DFT results

crystal	space group	case	method	calculated minimum direct band gap [eV]	experimental value
vacancy-ordered double perovskite Br6Cs2Te	-	-	r2SCAN0	3.70	-
Eu2O6S	No. 15	-	PBE0	3.81	-
cubic OV	-	-	rVV10	0.84	-
stibnite (S3Sb2)	-	using the r2SCAN-rVV10 relaxed structure	G₀W₀@PBE	1.94	smallest direct gap = 1.72 eV (single crystal, optical absorption)
B2CuO4	No. 122	-	hybrid DFT (HSE06)	3.79	band gap = 4.0 eV (tetragonal, single crystal, optical absorption)
Br9Rb3Sb2	No. 164	-	PBE0	3.15	optical gap = 2.48 eV
alpha-Hg3K2S8Sn2	-	using the r2SCAN-rVV10 relaxed structure	r2SCANh	2.86	-
rock-salt HK	-	-	optB86b-vdW	3.47	-